Compound & Space group & System & Theory & Formation energy [eV per atom] & observed \\
\hline
rhombohedral NpOsZn & R3m & - & PBE & 0.02 & - \\
trigonal F$_{6}$KNi$_{2}$ & P$\bar{3}$1m & - & r2SCAN+rVV10 & -2.34 & - \\
B33 HfNi & - & - & r2SCAN & -0.50 & formation enthalpy = -0.501 eV per atom (by direct synthesis calorimetry) \\
Bi2Ge2Te5 & P3m1 & - & r2SCAN+D4 & -0.15 & Bi2Ge2Te5 (P-3m1): formation enthalpy = -210 kJ/mol (powder, 298 K, EMF of concentration cells) \\
AgBiS2 & P-3m1 & - & r2SCAN+D4 & -0.29 & AgBiS2 (phase not stated): formation enthalpy = -118.6 kJ/mol, or -0.3073 eV/atom (298 K, EMF) \\
orthorhombic barium molybdate & Pnma & spin-unpolarized & HSE06 & -2.54 & BaMoO4 (I41/a): formation enthalpy = -2.604 eV/atom (298 K) \\
hexagonal Os$_{2}$V & P$\bar{6}$ & - & r2SCAN & -0.09 & - \\
monoclinic F$_{4}$I$_{2}$O$_{6}$Pb$_{3}$ & C2/m & - & r2SCAN+rVV10 & -1.38 & - \\
tetragonal GaGeTi & I4$_{1}$/amd & - & r2SCAN & -0.39 & - \\
cubic H$_{8}$Mg$_{3}$Ti & Pm$\bar{3}$m & - & r2SCAN & -0.27 & - \\
monoclinic CoO$_{5}$Sr$_{4}$ & P2$_{1}$/m & - & r2SCAN+U & -2.65 & - \\
tetragonal Al$_{2}$HgO$_{4}$ & I$\bar{4}$ & - & PBE & -2.15 & - \\
orthorhombic As$_{4}$Ga$_{2}$GeK$_{2}$ & Ibam & - & r2SCAN & -0.47 & - \\
orthorhombic BCuS$_{3}$Zn & C222$_{1}$ & - & HSEsol & -0.64 & - \\
triclinic F$_{7}$La$_{2}$Rb & P$\bar{1}$ & - & PBE & -3.81 & - \\
monoclinic Ag$_{4}$K$_{2}$Se$_{3}$ & C2/m & - & HSE06 & -0.62 & - \\
monoclinic Eu$_{2}$GeSe$_{4}$ & P2$_{1}$ & - & r2SCAN+rVV10 & -1.46 & - \\
cubic AlHfMn$_{2}$ & Fm$\bar{3}$m & - & r2SCAN & -0.20 & - \\
Na2SnSe3 & C2/m & - & r2SCAN+rVV10 & -0.95 & - \\
orthorhombic Ge$_{3}$O$_{11}$Sr$_{3}$Ti$_{2}$ & Cmmm & - & r2SCAN & -2.65 & - \\
orthorhombic Pt$_{3}$Se$_{4}$Tl$_{2}$ & Immm & - & r2SCAN+rVV10 & -0.39 & - \\
monoclinic LuAP & C2/m & - & HSE06 & -3.37 & - \\
orthorhombic Li$_{3}$N$_{5}$U$_{2}$ & Cmmm & - & PBE & -1.11 & - \\
tetragonal Cl$_{6}$GeK$_{2}$ & I4/m & - & HSEsol & -1.50 & - \\
orthorhombic divanadium nitride & Pnnm & - & PBE & -0.96 & V2N (P-31m): formation enthalpy = -264.5 kJ/mol (298 K) \\
tetragonal AsGaSi$_{2}$ & I$\bar{4}$2d & - & HSE06 & 0.01 & - \\
rhombohedral Cu$_{3}$Sr & R$\bar{3}$m & spin-unpolarized & r2SCAN & -0.06 & - \\
WB6 & Pm-3m & - & r2SCAN & 0.83 & - \\
orthorhombic CuLuMgS$_{3}$ & Cmcm & - & HSEsol & -1.52 & - \\
rhombohedral CdFeO$_{3}$ & R$\bar{3}$c & - & r2SCAN+U & -1.29 & - \\
tetragonal Ga$_{4}$S$_{4}$Si & I$\bar{4}$ & - & r2SCAN & -0.65 & - \\
Fe3V3O8 & R-3m & - & r2SCAN & -2.14 & - \\